Ga₅AlN₅As in Cm, #8; SevenNet-l3i5 (machine-learned potential); min. optical phonon freq. at Γ (imag. as negative) 74.89 cm⁻¹
Ga5AlSb6 in Cm; PET-OMat-S+D3(BJ) (machine-learned potential); min. optical phonon freq. at Γ (imag. as negative) 40.95 cm⁻¹
WMoS₄, free-standing 2D crystal; MACE-MPA-0 (machine-learned potential); min. optical phonon freq. at Γ (imag. as negative) 128.1 cm⁻¹
hexagonal PtSn; PBEsol; min. optical phonon freq. at Γ (imag. as negative) 76.74 cm⁻¹
SnPtS₄ in P3̄m1, #164; optB88-vdW; min. optical phonon freq. at Γ (imag. as negative) 31.48 cm⁻¹
YScGaN3 in P3m1, -2.4% biaxial strain in the (0001) plane; PBEsol; min. optical phonon freq. at Γ (imag. as negative) 102.5 cm⁻¹; average electronic part of the relative permittivity 10.01; directionally averaged long-wavelength refractive index 3.164
AlAs in P6₃mc, #186, fixed AlP cell; PBEsol; min. optical phonon freq. at Γ (imag. as negative) 45.06 cm⁻¹; average electronic part of the relative permittivity 9.184; vs measured: unstrained AlAs (zinc-blende, F-43m): electronic permittivity 8.2
MgMn₃F₈ in Immm, #71; MACE-MPA-0 (machine-learned potential); min. optical phonon freq. at Γ (imag. as negative) 84.19 cm⁻¹
SiSn in Pmma; r2SCAN; min. optical phonon freq. at Γ (imag. as negative) 63.81 cm⁻¹
Al₂CS in P3m1, #156; PBEsol+D3; min. optical phonon freq. at Γ (imag. as negative) 145.0 cm⁻¹
K₂TaF₄Cl₂ in P4/mmm, #123; MACE-MPA-0 (machine-learned potential); min. optical phonon freq. at Γ (imag. as negative) 36.72 cm⁻¹
θ-Al₂O₃ in C2/m, #12; MACE-MPA-0 (machine-learned potential); min. optical phonon freq. at Γ (imag. as negative) 186.2 cm⁻¹
Zn₄SSe₂Te in I4̄, #82; PET-OMAD-S (machine-learned potential); min. optical phonon freq. at Γ (imag. as negative) 63.87 cm⁻¹
MgZnCl4 in P2/m; PBE+D3(BJ); min. optical phonon freq. at Γ (imag. as negative) 81.54 cm⁻¹; average electronic part of the relative permittivity 3.226; directionally averaged long-wavelength refractive index 1.796
CaS in P6₃/mmc, #194; revPBE+D3(BJ); min. optical phonon freq. at Γ (imag. as negative) 118.1 cm⁻¹; average electronic part of the relative permittivity 3.977; directionally averaged long-wavelength refractive index 1.994; refractive index difference ne − no 0.156
Nb₂GeAs in P6₃/mmc, #194; MACE-MPA-0 (machine-learned potential) (remark: doubtful: it relaxed to a cell whose proportions differ from the given one's by over 8%); min. optical phonon freq. at Γ (imag. as negative) 89.20 cm⁻¹
SnGe₇O₈ in Cm, #8; rVV10; min. optical phonon freq. at Γ (imag. as negative) 33.19 cm⁻¹
Cd₂SSe in P3m1, #156, +1.5% uniaxial strain parallel to [0001]; PET-OMAD-S (machine-learned potential); min. optical phonon freq. at Γ (imag. as negative) 37.65 cm⁻¹
InGaP2 in P3m1, -1.5% biaxial strain in the (0001) plane; PBEsol; min. optical phonon freq. at Γ (imag. as negative) 43.82 cm⁻¹
K₂TaNbO₆ in Fm3̄m, #225; r²SCAN+D3(BJ)-ATM; min. optical phonon freq. at Γ (imag. as negative) -127.7 cm⁻¹; average electronic part of the relative permittivity 5.296; directionally averaged long-wavelength refractive index 2.301; refractive index difference ne − no 0.000; vs measured: KTa0.5Nb0.5O3 (alloy): refractive index 2.275 (film, at 488 nm)
half-Heusler YPdBi in F4̄3m, #216, +2% uniaxial strain parallel to [110]; PBE; min. optical phonon freq. at Γ (imag. as negative) 116.9 cm⁻¹
PtSe₂, free-standing 2D crystal; PBE; min. optical phonon freq. at Γ (imag. as negative) 172.2 cm⁻¹
TiO₂ in P3₂21, #154, fixed GeO₂ cell; PBEsol; min. optical phonon freq. at Γ (imag. as negative) 112.1 cm⁻¹; average electronic part of the relative permittivity 4.480; directionally averaged long-wavelength refractive index 2.117; refractive index difference ne − no 0.098; vs measured: unstrained TiO2 (P42/mnm): electronic permittivity 6.34 (average over crystal directions); unstrained TiO2 (anatase, I41/amd): refractive index 2.56 (single crystal, at 589 nm, natural mineral); unstrained TiO2 (phase not stated): size of the birefringence 0.287 (single crystal)
HfCu in Cm; PET-OMAD-S (machine-learned potential); min. optical phonon freq. at Γ (imag. as negative) -42.42 cm⁻¹
ZrW₃O₈ in P1, #1; PET-MAD-S 1.6 (machine-learned potential); min. optical phonon freq. at Γ (imag. as negative) 130.6 cm⁻¹
HfNb₃O₈ in Immm, #71; MACE-MPA-0 (machine-learned potential); min. optical phonon freq. at Γ (imag. as negative) 69.19 cm⁻¹
Sc₃Zn in Pm3̄m, #221; PBEsol; min. optical phonon freq. at Γ (imag. as negative) 132.8 cm⁻¹
TiAl in P6̄m2, #187, under an applied pressure of 4 GPa; AM05; min. optical phonon freq. at Γ (imag. as negative) 190.3 cm⁻¹
β-Si₃N₄, under biaxial strain of +3.6% in the (0001) plane; PBEsol; min. optical phonon freq. at Γ (imag. as negative) 191.3 cm⁻¹; average electronic part of the relative permittivity 4.428; vs measured: unstrained Si3N4 (P63/m): electronic permittivity 4
Bi2O2Se in I4/mmm; WC; min. optical phonon freq. at Γ (imag. as negative) 52.83 cm⁻¹
B2 NiAl in Pm-3m, +3.6% uniaxial strain along [001], other dimensions held; EAM (force field); min. optical phonon freq. at Γ (imag. as negative) 302.5 cm⁻¹
Sc3AlN4 in C2/m; PBEsol; min. optical phonon freq. at Γ (imag. as negative) 200.3 cm⁻¹